DFT results

Crystal	Space group	Case	Functional	Remark	Volume [Å³/atom]	experiment
LiFeHfTiO6	R3	-	r2SCAN	-	11	-
Y2Os2CGe2	C2/m	-	BEEF-vdW	-	18	-
NiCo$_{4}$Ge$_{2}$	R$\bar{3}$m	biaxially strained by +1.5% in the (0001) plane	SevenNet-l3i5 (machine-learned potential)	-	13	-
Au$_{2}$Ge$_{3}$	P6$_{3}$/mmc	-	MS-PBEl	-	20	-
Zr$_{6}$AgAu	Pm$\bar{3}$	-	PBEsol	-	20	-
GeBi$_{2}$Sb$_{2}$S$_{7}$	P$\bar{3}$m1	-	LDA	-	23	-
Ta$_{15}$Ru	Pm$\bar{3}$m	under 5 GPa pressure	PBEsol	-	17	-
Hg$_{2}$Zn$_{2}$S$_{3}$Te	R3m	biaxially strained by -1% in the (11$\bar{2}$0) plane	PET-MAD-S 1.6 (machine-learned potential)	-	24	-
Pt6AgAu	P4/mmm	+3% biaxial strain in the (001) plane	LDA	-	15	-
β-RbCuC$_{2}$	-	-	HSE06	-	26	volume = 24.47 Å³/atom (diffraction)
MgGa$_{6}$Al	P4/mmm	under 10 GPa pressure	LDA	-	15	-
ordered Hf$_{0.75}$Ti$_{0.25}$S$_{2}$	R$\bar{3}$m	-	r2SCAN+D3(BJ)	-	22	-
C18H16O4S2	P21/c	at 4 GPa	rVV10	doubtful: the cell isn't fully relaxed	8	C18H16O4S2 (P21/c) at ambient pressure: volume = 10.39 Å³/atom (293 K, diffraction)
BaGa$_{4}$O$_{7}$	Pmn2$_{1}$	biaxially strained by -1% in the (001) plane	SevenNet-l3i5 (machine-learned potential)	-	15	-
ordered Mg$_{0.5}$Cd$_{0.5}$Se	R$\bar{3}$m	-	PBEsol	-	21	-
NbCo$_{2}$	P6$_{3}$/mmc	biaxially strained by -1.5% in the (10$\bar{1}$0) plane	HSE06	doubtful	14	unstrained NbCo2 (Fd-3m): volume = 12.95 Å³/atom (diffraction)